DFT results

| crystal | space group | system | theory | remark | result | experiment |
|---|---|---|---|---|---|---|
| Ba2CuO4 | I4/mmm, No. 139 | - | DFT-HSE06 | - | energy of formation -1.6 eV per atom | - |
| tetragonal YNbO4 | I41/a | +0.8% biaxial strain in the (001) plane | DFT-r2SCAN | - | volume 13 Å³ per atom | unstrained YNbO4 (C2/c): volume = 12.22 Å³/atom (diffraction) |
| NiTi3 | Pm-3n, No. 223 | - | DFT-r2SCAN | - | lowest optical phonon at the zone centre (negative if imaginary) 147.0 cm⁻¹ | - |
| ordered In0.25Ga0.75As | R3m, No. 160 | - | DFT-HSE06 | - | energy of formation -0.4 eV per atom | - |
| Ba2MgO6Se | Fm-3m, No. 225 | - | AM05 | - | bulk modulus 124 GPa | - |
| Sc3Ag2Zn | P4/mmm | - | vdW-DF-cx | doubtful: it includes the strain energy of another functional's geometry | energy of formation -0.3 eV per atom | - |
| Sr2ZrTiO6 | Pm | - | r2SCAN+D3(BJ)-ATM | - | volume 17 Å³ per atom | - |
| rutile O2Sn | P42/mnm, No. 136 | +1.5% biaxial strain in the (100) plane | vdW-DF-C09 | - | volume 13 Å³ per atom | unstrained O2Sn (P42/mnm): volume = 11.92 Å³/atom (diffraction) |
| AsNiSc2 | Amm2, No. 38 | -3% biaxial strain in the (001) plane | DFT-HSE06 | - | lowest optical phonon at the zone centre (negative if imaginary) 143.8 cm⁻¹ | - |
| B2 BaTe | - | - | PET-OMAD-S (machine-learned potential) | - | volume 36 Å³ per atom | BaTe (Fm-3m): volume = 42.62 Å³/atom (diffraction) |
| HfMoRhZr | P4mm, No. 99 | - | DFT-PBEsol | - | resistivity times mean free path, ρλ (mean over directions) 10.75 10⁻¹⁶ Ω m²; resistivity times mean free path, ρλ (in the basal plane) 9.969 10⁻¹⁶ Ω m²; resistivity times mean free path, ρλ (along c) 12.75 10⁻¹⁶ Ω m²; Poisson's ratio (Hill average) 0.354; longitudinal speed of sound in a polycrystal 4.797 km/s; transverse speed of sound in a polycrystal 2.283 km/s | - |
| Heusler Co2FeGa | - | +2.4% biaxial strain in the (001) plane | HSE03 | - | density of states within about 0.2 eV of the Fermi level 0.686 states/eV per atom; spin polarisation near the Fermi level -63.62 %; largest spin moment on one atom 3.260 μB; energy relative to the unstrained cell 4.592 meV/atom; mean in-plane stress, positive in tension 4.074 GPa | - |
| Sc2PbTiO6 | R3 | +2.4% biaxial strain in the (0001) plane | DD-r2SCANH | - | theoretical band gap 4.1 eV | - |
| BaLi4P2 | R-3m, No. 166 | - | TASK | - | hole mass (harmonic mean over directions) 0.586 m_e | - |
| Ag2BaNi3 | P6/mmm, No. 191 | - | DFT-HSE06 | - | theoretical band gap 0.0 eV | - |
| NbPRu | F-43m, No. 216 | - | DFT-PBEsol | - | Poisson's ratio (Hill average) 0.347; longitudinal speed of sound in a polycrystal 6.398 km/s; transverse speed of sound in a polycrystal 3.096 km/s; elastic Debye temperature 410.0 K | - |
| ordered Sn0.25Ge0.75S2 | C2/m, No. 12 | - | r2SCAN+D3(BJ) | doubtful | hole mass (harmonic mean over directions) 0.611 m_e | - |
| In3AlP2 | Ibam | on the lattice of Na3AlP2 | DFT-HSE06 | - | theoretical band gap 0.0 eV | - |
| ordered In0.8Al0.2As | I-4m2, No. 119 | - | TASK | - | theoretical smallest direct gap 1.048 eV | - |
| Al2LiLu3 | P4/mmm, No. 123 | - | PET-MAD-S 1.6 (machine-learned potential) | without LO-TO splitting | top optical phonon 333 cm⁻¹ | - |
| wurtzite BeSe | - | +3% shear strain between [1-100] and [11-20] | PBEsol+D3 | - | theoretical smallest direct gap 3.908 eV | unstrained BeSe (zincblende, F-43m): smallest direct gap = 5.5 eV (direct gap at zone centre) |
| CuYTe2 | R3m | - | rev-vdW-DF2 | - | volume 33 Å³ per atom | - |
| BaBeCaSb2 | Cmc21, No. 36 | at 2 GPa | DFT-PBEsol | doubtful: the gap is so narrow that the bands may be crossed or inverted | theoretical smallest direct gap 0.281 eV | - |
| Au2CdY | Fm-3m, No. 225 | - | DFT-HSE06 | - | theoretical band gap 0.0 eV | - |